DFT results

GW (G₀W₀@r2SCAN) run on GeH₃Rb (space group No. 160) finished: theoretical smallest direct gap = 3.325 eV
r2SCAN+D3(BJ) run on K₂LaO₄Y (space group No. 10), applied [010]–[001] shear of +2.25% (remark: without LO-TO splitting) finished: maximum zone-center phonon frequency (no LO-TO splitting) = 492 1/cm
PET-OMat-S (machine-learned potential) run on H₂INaS (space group No. 51) (remark: without LO-TO splitting) finished: maximum zone-center phonon frequency (no LO-TO splitting) = 2476 1/cm
DFT-r2SCAN run on Al₂As₂InN (space group No. 156), (0001) plane strained biaxially by -0.5% finished: unit-cell parameter a = 3.839 Å, unit cell dimension c = 9.393 Å, density = 4.606 g/cm³, average nearest-neighbour interatomic distance = 2.205 Å, smallest first-neighbour distance of indium = 2.304 Å, maximum distance from In to its first-shell neighbors = 2.304 Å
MACE-MPA-0 (machine-learned potential) run on AgAu₂CaZn₂ (space group No. 164) (remark: without LO-TO splitting) finished: maximum zone-center phonon frequency (no LO-TO splitting) = 155 1/cm
DFT-PBEsol run on Al₅N₄Sb (space group No. 119) finished: cell volume per atom = 13 Å^3/atom
SG4 run on orthorhombic BaSi₂ (space group No. 62), (010) plane strained biaxially by +1.6% finished: cell volume per atom = 28 Å^3/atom; vs expt.: unstrained BaSi2 (Pnma): volume 29.03 Å³/atom (diffraction)
DFT-PBEsol run on Hg3SeTe2 (space group I-4m2), -2.25% uniaxial strain along [100], other dimensions held (remark: without LO-TO splitting) finished: maximum zone-center phonon frequency (no LO-TO splitting) = 154 1/cm
DFT-r2SCAN run on Cs₂H₂Pt (space group No. 139) finished: unit-cell parameter a = 4.463 Å, unit cell dimension c = 13.25 Å, density = 5.827 g/cm³, average nearest-neighbour interatomic distance = 2.262 Å, avg. distance from Cs to its 5 NNs = 3.159 Å
DFT-HSE06 run on Au2AgZn (space group C2/m) finished: lowest q = 0 optical phonon frequency ν_opt (minus sign if imaginary) = 66.76 1/cm
N12 run on HgZn3STe3 (space group R3m) finished: formation enthalpy = -0.3 eV/atom
DFT-HSE06 run on AlGaSb₂ (space group No. 11) finished: theoretical smallest direct gap = 0.738 eV
DFT-HSE06 run on CSiY₃ (space group No. 221), lattice fixed to that of Sc₃SiC finished: near-Fermi-level density of states (DOS, window half-width ≈ 0.2 eV) = 0.263 states/eV per atom
DFT-PBEsol run on H₆Rb₃Rh (space group No. 225), -2.4% strain applied along the [110] axis finished: lowest q = 0 optical phonon frequency ν_opt (minus sign if imaginary) = 74.97 1/cm, average high-frequency dielectric constant = 3.574, static refractive index n(0) averaged over directions = 1.891
DFT-r2SCAN run on Pd₃V (space group No. 221), (111) plane strained biaxially by +0.8% (remark: not the ground state) finished: near-Fermi-level density of states (DOS, window half-width ≈ 0.2 eV) = 0.876 states/eV per atom, average Fermi velocity = 2.935 10⁵ m/s, DOS spin polarization near EF = 58.55 %, highest spin magnetic moment among all atomic sites = 1.740 Bohr magnetons, ΔE vs. the undeformed cell = 2.264 meV atom⁻¹, mean in-plane stress (negative in compression) = 2.796 GPa
DFT-HSE06 run on BiLaO₆Sr₂ (space group No. 148), lattice fixed to that of Ca₂LaBiO₆ finished: average nearest-neighbour interatomic distance = 2.168 Å, ⟨d⟩ from the Sr site to its 6 NNs = 2.616 Å